Calculated properties

compound & symmetry & system & functional & remark & result & observed \\
\hline
rhombohedral BiSbSe2Te & No. 160 & atomically thin sheet, 2-layer & DFT-HSE06 & - & computed band gap 0.61 eV & bulk BiSbSe2Te (alloy, R-3m): band gap 0.26 eV (5 K, onset of infrared transmittance) \\
rhombohedral AlCu & No. 166 & (11-20) slab, 5.5 Å slab & DFT-PBEsol & doubtful & density of states within about 0.2 eV of the Fermi level 0.454 states/eV per atom & - \\
tetragonal Al4CuPt & No. 97 & - & MS2 & doubtful: it includes the strain energy of another functional's geometry & energy of formation -0.46 eV/atom & - \\
rhombohedral Li2Na2TeSe & No. 160 & (11-20) slab, 7.1 Å slab & DFT-PBEsol & - & mean distance to the nearest neighbour 2.727 Å; distance between the film's outermost nuclei 5.305 Å; shortest distance between two atoms 2.567 Å & - \\